DFT results

In4Se3 (space group R-3m)
functional: r²SCAN
volume per atom: 26.3 A^3/atom

SrNiPdGeSi (space group Pma2)
functional: PBEsol
volume per atom: 17.5 A^3/atom

CsO2Cl (space group Cmcm), ε_biax = +1.5% in the (100) plane
functional: PBEsol
volume per atom: 23.1 A^3/atom

zinc vanadium aluminum oxide (ZnVAlO4) (space group Imma), without spin polarization
functional: PBEsol
remark: doubtful: it relaxed to a cell whose proportions differ from the given one's by over 8%
volume per atom: 9.8 A^3/atom

iridium silicide (IrSi) (space group P21/c)
functional: PET-OMat-S (machine-learned potential)
volume per atom: 14.1 A^3/atom
measured: IrSi (Pnma): volume 13.99 Å³/atom (diffraction)

Sn3SiO8 (space group C222)
functional: SG4
volume per atom: 12.4 A^3/atom

C6H6In2F2Se4 (space group P-1), external pressure of 1 GPa
functional: PET-OMAD-S+D3(BJ) (machine-learned potential)
volume per atom: 14.3 A^3/atom

Rh (space group R-3m), external pressure of 1.5 GPa
functional: MEAM (force field)
volume per atom: 13.7 A^3/atom
measured: Rh (Fm-3m) at ambient pressure: volume 13.75 Å³/atom (diffraction)

intermetallic Sc4PtAg3 (space group P4/mmm)
functional: PET-OMAD-S (machine-learned potential)
volume per atom: 18.8 A^3/atom

platinum tantalum fluoride (PtTaF6) (space group Fm-3m)
functional: r2SCAN+rVV10
volume per atom: 19.9 A^3/atom

intermetallic La3Li3Bi4 (space group I-43d)
functional: MACE-MPA-0 (machine-learned potential)
volume per atom: 27.0 A^3/atom

gallium aluminum selenide (GaAlSe3) (space group Cmc21), uniaxial strain ∥ [001]: -1%
functional: BEEF-vdW
volume per atom: 25.8 A^3/atom